Simulation summary

In2 P1 Sb1 (R-3m) by PET-OMat-S (machine-learned potential) → shear modulus (Hill average) 18.59 GPa, Young's modulus (Hill average) 49.62 GPa, elastic constant C11 81.94 GPa, elastic constant C12 37.58 GPa, elastic constant C13 36.62 GPa, elastic constant C33 66.86 GPa
Hf1 La1 N1 O2 (Pmma), at p = 3 GPa by PBEsol → volume 13.6 Å³ per atom
Li2ThN2 (P-3), at 6 GPa by PBEsol → mean electron effective mass 0.92 electron masses
VSnS4 (P2/m), +1.6% uniaxial strain along [001], other dimensions held by PBE+D3(BJ) → density of states within about 0.2 eV of the Fermi level 0.462 states/eV per atom, spin polarisation near the Fermi level 57.14 %, largest spin moment on one atom 0.796 μB, energy relative to the unstrained cell 2.107 meV/atom, uniaxial stress, positive in tension 2.270 GPa
open-framework silicon (Si24), +3% (100) biaxial strain by r²SCAN+rVV10 → hole mass (harmonic mean over directions) 0.294 m_e, energy relative to the unstrained cell 24.45 meV/atom, mean in-plane stress, positive in tension 5.739 GPa [experiment: unstrained Si (phase not stated): hole mass = 0.16 m_e (smallest effective mass)]
rutile hafnia (P4₂/mnm) by PET-MAD-S 1.6 (machine-learned potential) → shear modulus (Hill average) 108.7 GPa, Young's modulus (Hill average) 280.5 GPa, elastic constant C11 283.4 GPa, elastic constant C12 192.5 GPa, elastic constant C13 155.9 GPa, elastic constant C33 461.3 GPa [experiment: HfO2 (P21/c): shear modulus = 109.2 GPa (powder, sonic resonance at room temperature); HfO2 (phase not stated): Young's modulus = 220 GPa]
lithium zirconium tungsten oxide Li₂ZrWO₆ (R3) by r²SCAN → computed band gap 3.59 eV
Nb1 Re1 S2 Se2 (P-6m2), +3% biaxial strain in (0001), no Poisson relaxation by r²SCAN+rVV10 → density of states within about 0.2 eV of the Fermi level 0.671 states/eV per atom